DFT results

MACE-MPA-0+D3(BJ) (machine-learned potential) gives Cs2PbSe3 [C2/m] (remark: without LO-TO splitting) a highest zone-center phonon frequency of 202 cm⁻¹.

DFT (PBEsol) predicts that WMoIr2Co4 [Amm2] has a lattice constant a of 4.145 Å, a lattice constant b of 5.266 Å, a lattice constant c of 9.054 Å, a density of 15.12 g/cm³ and a mean distance to the nearest neighbour of 2.538 Å.

In experiments on unstrained AgCl (Fm-3m), the smallest direct gap is 5.1 eV (roughly, at an unstated temperature, from the absorption edge). rev-vdW-DF2 predicts that silver chloride (AgCl) [#63] (at the lattice parameters of InCl) has a calculated smallest direct gap of 1.373 eV.

In the lab, Cu2O (Pn-3m) shows a band gap of 2.17 eV (300 K, direct). hybrid DFT (HSE06) predicts that Cu2O [Pn-3m] has a calculated band gap of 1.99 eV.